B₃Sb₂As (Imm2) (-0.75% isotropic strain within the (001) plane) was studied in DFT-LDA, where its V/N equals 16 Å^3/atom.

Within rVV10+U, the hafnium tin oxide Hf₃SnO₈ (I4̄2m) is found to have a V/N of 12 Å^3/atom.

Within revTPSS, Ag3VO4 (C2/c) (+3% biaxial strain in the (001) plane) is found to have a V/N of 15 Å^3/atom. When unstrained Ag3VO4 (C2/c) is measured, the volume is 14.55 Å³/atom (153 K, diffraction).

Within DFT (r2SCAN), the zirconium niobium nitride Zr₂Nb₃N₅ (R3̄m) is found to have a V/N of 11 Å^3/atom.

the palladium nickel silicide PdNi₃Si₈ (Cmmm) was studied in DFT (PBE), where its V/N equals 14 Å^3/atom.

Within PBE+D3(BJ), the tantalum platinum selenide TaPtSe₄ (P2/m) (at p = 1 GPa) is found to have a V/N of 21 Å^3/atom.

Within DFT (PBEsol), 2H-CuGaO2 (P63/mmc) is found to have a V/N of 11 Å^3/atom. In experiments on CuGaO2 (R-3m), the volume is 11.32 Å³/atom (diffraction).

Within PET-OMat-S (machine-learned potential), intermetallic MnCo₃PbGa₃ (R3) (+2% isotropic strain within the (0001) plane) (remark: doubtful: it relaxed to a cell whose proportions differ from the given one's by over 8%) is found to have a V/N of 15 Å^3/atom.

Ca2AsI (R-3m) was studied in PET-MAD-S 1.6 (machine-learned potential), where its V/N equals 31 Å^3/atom. When Ca2AsI (R-3m) is measured, the volume is 31.10 Å³/atom (diffraction).

Na2H2OTe (Pm) (-1% uniaxial strain along [010]) was studied in MACE-MPA-0 (machine-learned potential), where its V/N equals 19 Å^3/atom.

Within DFT (PBEsol), Ta3CN2 (Imm2) (Imm2 order with 33% unlike pairs) is found to have a V/N of 11 Å^3/atom.

B2 nickel monoaluminide (uniaxially strained by +1% along [111]) was studied in EAM (force field), where its V/N equals 13 Å^3/atom. As measured, unstrained NiAl (Pm-3m) has a volume of 11.96 Å³/atom (diffraction).

WZ gallium arsenide was studied in SevenNet-l3i5+D3(BJ) (machine-learned potential), where its V/N equals 23 Å^3/atom. In experiments on GaAs (F-43m), the volume is 22.59 Å³/atom (diffraction).

Within rigid-ion Morse (force field), ordered Ca₀.₅Sr₀.₅SnO₃ (P4/mmm) (at p = 12 GPa) is found to have a V/N of 12 Å^3/atom.

AuInSn (P3m1) was studied in DFT (r2SCAN), where its V/N equals 24 Å^3/atom.

TiReGe (P-62m) was studied in DFT (r2SCAN), where its V/N equals 15 Å^3/atom.